Calculated properties

At the rev-vdW-DF2 level, As2 Mn2 Sr1 [No. 164] shows a theoretical energy band gap of 0.00 eV.
At the PBEsol level, InBr3 [C2/m] shows a theoretical energy band gap of 2.59 eV.
According to G0W0@r²SCAN, As2 Cd4 I3 [No. 205] (lattice parameters and atomic positions from r2SCAN+rVV10) has a theoretical energy band gap of 2.35 eV.
Experiment gives Ag2 K1 P1 S4 (I-42m) an optical gap of 2.92 eV (at an unstated temperature, from a Tauc plot). At the HSEsol level, Ag2 K1 P1 S4 [No. 121] shows a theoretical energy band gap of 2.33 eV.
At the optB88-vdW level, beta-disodium disulfide shows a theoretical energy band gap of 1.17 eV.
At the r2SCAN level, Fe2MnGa [Fm-3m] shows a theoretical energy band gap of 0.00 eV.
As measured, Bi12TiO20 (I23) has a band gap of 3.1 eV (optical absorption edge). At the DD-r²SCANH with spin-orbit coupling level, Bi12TiO20 [I23] (on the r2SCAN structure) shows a theoretical energy band gap of 3.70 eV.
At the B3LYP level, Gd1 H2 N1 O5 [No. 4] shows a theoretical energy band gap of 5.96 eV.
Experiment gives V4O7 (P-1) a band gap of 0.15 eV. At the HSE06+D3 level, Magnéli phase tetravanadium heptoxide shows a theoretical energy band gap of 2.09 eV.
In the lab, Bi4GeTe7 (P-3m1) shows a band gap of 0.21 eV (electrical resistivity). According to G0W0@PBE, Bi4GeTe7 [P-3m1] (on the r2SCAN+rVV10 structure) has a theoretical energy band gap of 0.89 eV.
At the vdW-DF-cx level, crednerite CuMnO$_{2}$ shows a theoretical energy band gap of 0.46 eV.
According to r2SCAN, Ba1 In2 La2 Se7 [No. 55] has a theoretical energy band gap of 1.22 eV.
At the r²SCANh level, Bi1 Er1 O9 W2 [No. 62] (structure relaxed at the r²SCAN level) (remark: 4f levels left out) shows a theoretical energy band gap of 4.03 eV.
According to G0W0@r²SCAN, Ruddlesden-Popper Ba$_{2}$ZrS$_{4}$ (lattice parameters and atomic positions from r2SCAN+rVV10) has a theoretical energy band gap of 1.83 eV.
Measurements on MgMoO4 (C2/m) find an optical gap of 4.97 eV (the energy at which the edge's Urbach tails converge, from 100 to 500 K, by optical absorption, on a single crystal). At the rVV10 level, beta-magnesium molybdate [No. 12] shows a theoretical energy band gap of 3.54 eV.
According to PBE0, β-strontium cyanamide [No. 166] has a theoretical energy band gap of 5.09 eV.
Experiment gives Mg2SiO4 (Pnma) an optical gap of 7.5 eV (forsterite, single crystal, onset of absorption, possibly excitonic, band gap may be higher, optical transmission). According to QSGW, forsterite (magnesium orthosilicate) [No. 62] (structure relaxed at the r²SCAN level) has a theoretical energy band gap of 9.97 eV.
At the PBE0 level, Cs2AgInCl6 double perovskite [Fm-3m] (on the r2SCAN+rVV10 structure) shows a theoretical energy band gap of 3.07 eV.
Experimentally, CaI2 (P-3m1) has a band gap of 6.0 eV. At the MS2 level, calcium iodide (CaI$_{2}$) [No. 164] shows a theoretical energy band gap of 4.25 eV.
Measurements on InSe (R3m) find a band gap of 1.29 eV (γ). At the RPBE level, gamma-InSe [R3m] (remark: it relaxed far from the starting structure) shows a theoretical energy band gap of 1.05 eV.
According to HSE06 with spin-orbit coupling, bismuth thiophosphate (BiPS$_{4}$) [No. 73] (lattice parameters and atomic positions from r2SCAN+rVV10) has a theoretical energy band gap of 1.87 eV.
In the lab, Ge1 Na2 S4 Sr1 (R3c) shows a band gap of 3.8 eV (powder, optical absorption edge). According to r²SCAN+rVV10, Ge1 Na2 S4 Sr1 [No. 161] has a theoretical energy band gap of 3.16 eV.
At the B3LYP level, cesium hydroxide (CsOH) [No. 36] shows a theoretical energy band gap of 3.98 eV.
At the HSE06 level, Ba1 Cu1 O5 Sm2 [No. 62] (remark: 4f levels left out) shows a theoretical energy band gap of 3.65 eV.
Experiment gives YbFeO3 (Pnma) an optical gap of 2.1 eV (orthorhombic). At the PBE+D3 level, orthoferrite ytterbium ferrite shows a theoretical energy band gap of 0.00 eV.
Experiment gives FeSi (P213) a band gap of 0.06 eV (cubic, single crystal, electrical resistivity). According to rev-vdW-DF2, B20 iron monosilicide has a theoretical energy band gap of 0.16 eV.
In the lab, Cu3NbSe4 (P-43m) shows a band gap of 2.14 eV (powder, optical absorption). According to LDA, sulvanite Cu3NbSe4 [P-43m] has a theoretical energy band gap of 1.31 eV.
At the G0W0@r²SCAN level, cristobalite-like boron phosphate (structure relaxed at the r²SCAN level) shows a theoretical energy band gap of 11.26 eV.
According to HSEsol, ADA (NH$_{6}$AsO$_{4}$) [No. 122] has a theoretical energy band gap of 6.41 eV.
At the HSE06 with spin-orbit coupling level, pyrite FeS2 [Pa-3] (on the r2SCAN structure) shows a theoretical energy band gap of 2.20 eV.
According to MS2, Bi2 Ge3 O9 [No. 176] has a theoretical energy band gap of 3.23 eV.
Experiment gives Zn2PN3 (Cmc21) a band gap of 3.8 eV (powder, 295 K, diffuse reflectance). At the PBE0 level, wurtzite-derived Zn$_{2}$PN$_{3}$ (structure relaxed at the r²SCAN level) shows a theoretical energy band gap of 4.90 eV.